DFT results

According to r²SCAN+rVV10, ordered PbS0.25Se0.75 (space group Pmm2) (remark: doubtful) has a hole mass (harmonic mean over directions) of 0.133 m_e.
At the GFN1-xTB (tight binding) level, ordered Sn0.125Si0.875C (space group R3m) (+1% uniaxial strain along [11-20]) shows a hole mass (harmonic mean over directions) of 1.533 m_e.
At the GLLB-SC level, PbCdGeSe4 (space group I-4) shows a hole mass (harmonic mean over directions) of 0.738 m_e.
At the PBEsol level, MgCdSn2O6 (space group R3) shows a hole mass (harmonic mean over directions) of 2.184 m_e.
According to PBE+U, cubic BaTiO3 (space group Pm-3m) (remark: doubtful) has a hole mass (harmonic mean over directions) of 1.171 m_e.
According to PBE, LuBiAl2O6 (space group R3) (+2.4% biaxial strain in the (0001) plane) has a hole mass (harmonic mean over directions) of 1.630 m_e, an energy relative to the unstrained cell of 15.26 meV/atom and a mean in-plane stress, positive in tension of 9.387 GPa.
According to PBE, ordered Hf0.5Zr0.5O2 (space group Pc) (at 4.5 GPa) (remark: doubtful) has a hole mass (harmonic mean over directions) of 2.895 m_e.
According to PBE, Zn2BiNbN4 (space group Pm) has a hole mass (harmonic mean over directions) of 0.661 m_e.
At the rev-vdW-DF2 level, TaOCl3 (space group P42/mnm) (at 1.5 GPa) shows a hole mass (harmonic mean over directions) of 1.422 m_e.
According to LAK, CrF2 (space group P21/c) has a hole mass (harmonic mean over directions) of 5.894 m_e and a largest spin moment on one atom of 3.747 μB. In experiments on it, the ordered moment is 3.6 μB (monoclinic distorted rutile, for Cr, neutron powder diffraction).
At the WC level, SnPtS4 (space group P3m1) (+1.6% biaxial strain in the (0001) plane) (remark: doubtful) shows a hole mass (harmonic mean over directions) of 1.104 m_e.
According to PBE, KLaZr2O6 (space group Amm2) has a hole mass (harmonic mean over directions) of 1.458 m_e.
According to PBEsol, GeC3O8 (space group C2) (+2% uniaxial strain along [100]) has a hole mass (harmonic mean over directions) of 2.008 m_e, an energy relative to the unstrained cell of 1.213 meV/atom and a uniaxial stress, positive in tension of 2.560 GPa.
According to PBE, SrYGaO4 (space group I4mm) has a hole mass (harmonic mean over directions) of 1.587 m_e.
According to PBEsol, ScInGaN3 (space group Imm2) has a hole mass (harmonic mean over directions) of 0.815 m_e, a shear modulus (Hill average) of 54.24 GPa, a Young's modulus (Hill average) of 145.5 GPa, a Poisson's ratio (Hill average) of 0.341 and a longitudinal speed of sound in a polycrystal of 6.388 km/s.
According to PBE, ordered Al0.5In1.5O3 (space group R3) (remark: doubtful) has a hole mass (harmonic mean over directions) of 2.423 m_e.